Calculations on tetragonal BaCoS₂ in P4/nmm with r2SCAN yield an atomic volume of 22.5 Å³/atom. When it is measured, the volume is 23.32 Å³/atom (diffraction).
With r²SCAN+U, we obtain for molybdenum triiodide (MoI₃) in P6₃/mcm an atomic volume of 41.1 Å³/atom.
Calculations on NaLa₂VO₆ in P2₁/c (no spin) with r2SCAN yield an atomic volume of 12.8 Å³/atom.
Calculations on Tl2ThCl6 in C2/c with r²SCAN+rVV10 yield an atomic volume of 27.4 Å³/atom.